Computed values

MgScNO (No. 123) (+1.2% axial strain in the [001] direction) was studied in DFT (LDA), where its cell volume per atom equals 10.2 Å^3/atom.

BaCdO2 (No. 166) was studied in hybrid DFT (HSE06) (remark: doubtful: it includes the strain energy of another functional's geometry), where its formation enthalpy equals -1.75 eV atom⁻¹.

Within rev-vdW-DF2, MnReIr10 (No. 12) (remark: doubtful: it includes the strain energy of another functional's geometry) is found to have a formation enthalpy of -0.11 eV atom⁻¹.

Within DFT (r2SCAN), PtZn3 (No. 194) is found to have a formation enthalpy of -0.40 eV atom⁻¹.

Within v2-sregTM, ScGaSb2S6 (No. 6) is found to have a direction-averaged hole mass m_h (harmonic mean) of 0.543 m0.

MgCu2SiTe3Se (Cm) was studied in HISS+SOC (remark: without LO-TO splitting), where its highest optical phonon frequency at Γ equals 400 1/cm.

SrAl (No. 166) was studied in optB88-vdW, where its density of states within about 0.2 eV of the Fermi energy equals 0.615 states/eV per atom and its ⟨v_F⟩ equals 3.114 10⁵ m/s.

HfO2 (No. 29) (-2% axial strain in the [010] direction) was studied in DFT-PBEsol (remark: without LO-TO splitting), where its highest optical phonon frequency at Γ equals 752 1/cm. As measured, unstrained HfO2 (P21/c) has a highest zone-centre phonon of 773 cm⁻¹ (Raman scattering).